Computed values

CuCeCsS3 [Cmcm] was studied in r²SCAN+rVV10, where its volume equals 26.3 Å³/atom.

CoFeLu [Imma] was studied in PBE, where its volume equals 15.2 Å³/atom.

Within r²SCAN+rVV10, Ge2OsI6 [C2/m] is found to have a volume of 33.9 Å³/atom.

KH4F5 [P422] was studied in r²SCAN+rVV10, where its volume equals 12.5 Å³/atom.

Within r²SCANh, CuAl2PN4 [P-42m] is found to have a volume of 9.8 Å³/atom.

As measured, SnAuY (P63mc) has a volume of 22.87 Å³/atom (diffraction). SnAuY [R3m] was studied in LDA, where its volume equals 23.3 Å³/atom.

In experiments on Ce3TiSb5 (P63/mcm), the volume is 26.65 Å³/atom (295 K, diffraction). Within r2SCAN, Ce3TiSb5 [P63/mcm] is found to have a volume of 27.1 Å³/atom.

Within r²SCAN+rVV10, Pb9C36ClF17 [P1] is found to have a volume of 12.7 Å³/atom.

Within PBE, Na6GeAs [P-6m2] is found to have a volume of 26.7 Å³/atom.

Within r2SCAN, AuGd2As2 [P63/mmc] is found to have a volume of 23.3 Å³/atom.

Within PBE, MnCl2 [C2/m] is found to have a volume of 22.7 Å³/atom.

Measurements on Cu2GeSe3 (Cc) find a volume of 21.48 Å³/atom (293 K, diffraction). Cu2GeSe3 [I-4m2] was studied in r2SCAN, where its volume equals 22.0 Å³/atom.

Mn2LiAsS [P4/nmm] was studied in r2SCAN, where its volume equals 19.0 Å³/atom.

Within r²SCAN+U, MoLi2NaF6 [R3] is found to have a volume of 11.4 Å³/atom.

GeSb4Te4 [P-3m1] was studied in r²SCAN+rVV10, where its volume equals 30.9 Å³/atom.

Within r²SCAN+U, NiCs2F6 [Fm-3m] is found to have a volume of 19.6 Å³/atom.

IrSeI [P21/c] (no spin) was studied in optB86b-vdW, where its volume equals 23.3 Å³/atom.

Within r²SCAN+rVV10, NbMnS3 [R32] is found to have a volume of 18.7 Å³/atom.

Within r2SCAN, CdFe7N2 [P4/mmm] is found to have a volume of 11.5 Å³/atom.

MgCrN2 [P63/mmc] (no spin) was studied in r2SCAN, where its volume equals 8.5 Å³/atom.

BiPbCa6O2 [Fm-3m] was studied in r2SCAN, where its volume equals 22.7 Å³/atom.

Li2Mg5Ni3O10 [P-1] was studied in r2SCAN, where its volume equals 8.9 Å³/atom.

Within r²SCAN+rVV10, InAgK4Te4 [I222] is found to have a volume of 37.0 Å³/atom.

Within r2SCAN, CaO2 [P2/c] is found to have a volume of 12.4 Å³/atom.